We ran TM on Ag2ZnSiSTe3 [Cm] and found that its volume per atom is 26.4 Å3/atom. We ran rVV10 on I8BrCl3 [P1] (-2.25% biaxial strain in the (100) plane) and found that its volume per atom is 38.1 Å3/atom. We ran rigid-ion Morse (force field) on high-pressure clinoenstatite (MgSiO3) ((001) plane strained biaxially by -0.75%) and found that its volume per atom is 10.9 Å3/atom. In experiments on unstrained MgSiO3 (Pbca), the volume is 10.43 Å³/atom (diffraction). When CdHgS2 [P3m1] (+2.4% biaxial strain in the (0001) plane) is calculated with PBEsol, the volume per atom is 25.8 Å3/atom. We ran r2SCAN on Ag2AlGaO4 [P-6m2] (superlattice with 2/2 periodicity) and found that its volume per atom is 11.5 Å3/atom. When L12 PtAu3 is calculated with PET-MAD-S 1.6 (machine-learned potential), the volume per atom is 17.1 Å3/atom. We ran HSE06+D3(BJ) on HfSeTe [P3m1] (pressurized to 3 GPa) and found that its volume per atom is 24.2 Å3/atom. When Sn4PbS2Se3 [Imm2] (pressurized to 2 GPa) is calculated with HISS, the volume per atom is 25.7 Å3/atom. When LiAgPb2I6 [R3] (pressurized to 2 GPa) is calculated with r2SCAN+SOC, the volume per atom is 35.3 Å3/atom. We ran MS-PBEl on ScGaZnO4 [R3m] ((0001) plane strained biaxially by +0.75%) and found that its volume per atom is 11.7 Å3/atom. When BaCu2O2 [I4_1/amd] is calculated with HSE06, the volume per atom is 16.6 Å3/atom. When it is measured, the volume is 16.48 Å³/atom (diffraction). We ran HSE06 on Ta2AlB [P6_3/mmc] and found that its volume per atom is 15.0 Å3/atom. When AgSrAs [P4/nmm] is calculated with SevenNet-l3i5+D3(BJ) (machine-learned potential), the volume per atom is 23.9 Å3/atom. Experimentally, AgSrAs (P63/mmc) has a volume of 24.55 Å³/atom (diffraction). When C54-TiSi2 ((001) plane strained biaxially by -2.4%) is calculated with MACE-MPA-0 (machine-learned potential), the volume per atom is 13.5 Å3/atom. As measured, unstrained TiSi2 (Fddd) has a volume of 14.14 Å³/atom (diffraction). When zinc-blende CdS [F-43m] (+1% uniaxial strain along [001]) is calculated with LAK, the volume per atom is 26.6 Å3/atom. Experimentally, unstrained CdS (F-43m) has a volume of 24.81 Å³/atom (diffraction). We ran HISS on CsKPbF6 [P3m1] and found that its volume per atom is 18.8 Å3/atom. When LuAgO2 [P6_3/mmc] is calculated with r2SCAN, the volume per atom is 15.6 Å3/atom. When ZnSiPAs [I2_12_12_1] is calculated with PBEsol, the volume per atom is 19.9 Å3/atom. We ran PBEsol on Pt2Mo-type MoNi2 ((001) plane strained biaxially by -4.5%) and found that its volume per atom is 11.3 Å3/atom. When CuSc2O [R3m] ((0001) plane strained biaxially by -3%) is calculated with HSE06, the volume per atom is 14.2 Å3/atom. We ran HSE06 on γ′-Ni3Ga and found that its volume per atom is 11.3 Å3/atom. When Na3GaP2O8 [C2/m] is calculated with SevenNet-0+D3(BJ) (machine-learned potential), the volume per atom is 11.1 Å3/atom. Measurements on Na3GaP2O8 (P-1) find a volume of 12.20 Å³/atom (293 K, diffraction). We ran PBEsol on Ti3WAl2 [P4/mmm] and found that its volume per atom is 15.8 Å3/atom. When Ta5Fe [Cmmm] is calculated with HSE06, the volume per atom is 16.7 Å3/atom.